Task: estimate the PW91 result for a 2D form of tungsten(IV) sulfide (+2% in-plane uniaxial strain perpendicular to the shortest lattice vector).
Answer: theoretical minimum direct band gap 1.705 eV

Task: estimate the PBE result for Fe7Ge4 (P-6m2, hexagonal) (+0.5% biaxial strain parallel to (11-20)).
Answer: density of states N(E) averaged over approximately E_F ± 0.4 eV 0.834 states/eV per atom, spin polarisation of the electronic states near the Fermi level -32.41 %, maximum local spin moment 2.385 Bohr magnetons, energy difference ΔE with respect to the unstrained lattice 0.515 meV/atom and ⟨σ_∥⟩ (tension positive) 1.187 GPa

Q: What does PBEsol give for Sr3CuFe2O6 (P4/mmm, tetragonal)?
A: The magnetic moment is 0.50 μ_B/atom.

Task: estimate the SevenNet-0 (machine-learned potential) result for naquite (iron monosilicide) (under uniaxial strain of +0.8% in the [111] direction) (remark: without LO-TO splitting).
Answer: highest optical phonon frequency at Γ 399 cm^-1
When unstrained FeSi (cubic, P213) is measured, the highest zone-centre phonon is 466 cm⁻¹ (single crystal, 20 K, infrared reflectivity with Kramers-Kronig analysis).

Task: estimate the SevenNet-0 (machine-learned potential) result for Nb4CN3 (Cmmm, orthorhombic) (remark: without LO-TO splitting).
Answer: highest optical phonon frequency at Γ 571 cm^-1

Q: What does PBEsol give for SnGeSi12 (R3m, rhombohedral)?
A: The volume is 21.1 Å³ per atom.

Q: What does PET-OMat-S (machine-learned potential) give for Ga5AlP6 (Pm, monoclinic) (-3% biaxial strain parallel to (001))?
A: The energy difference ΔE with respect to the unstrained lattice is 22.16 meV/atom and the ⟨σ_∥⟩ (tension positive) is -5.943 GPa.

Q: What does LDA give for tetragonal barium titanium oxide (+1.5% biaxial strain parallel to (100)) (remark: doubtful)?
A: The reciprocal of the direction-averaged inverse hole effective mass is 1.129 mₑ.

Task: estimate the PBEsol result for Ca3ZrCAs2 (P-6m2, hexagonal).
Answer: formation energy -0.50 eV/atom

Q: What does vdW-DF give for WNiSi4 (R-3m) (at 2.5 GPa) (remark: doubtful)?
A: The density of states N(E) averaged over approximately E_F ± 0.2 eV is 0.199 states/eV per atom.

Q: What does HSE06 give for GeSiC2 (P3m1)?
A: The theoretical minimum direct band gap is 4.230 eV.

Q: What does r2SCAN+D3(BJ) give for BAl3P2As2 (P3m1)?
A: The volume is 19.3 Å³ per atom.

Q: What does PBEsol give for ordered Cu3Al0.5Ga0.5 (Pmm2, orthorhombic) (at a pressure of 15 GPa)?
A: The largest Cu–ligand distance in the first coordination shell is 2.515 Å and the ΔV/V_0 is -7.851 %.

Q: What does rev-vdW-DF2 give for MnAsTe3 (C2/m)?
A: The mean As-site bond distance (CN = 4) is 2.754 Å.

Q: What does optB86b-vdW give for Cs2MoNaF6 (Fm-3m, cubic)?
A: The maximum local spin moment is 2.597 Bohr magnetons.

Task: estimate the PBEsol result for NaFeSe2 (C222_1, orthorhombic).
Answer: volume 23.9 Å³ per atom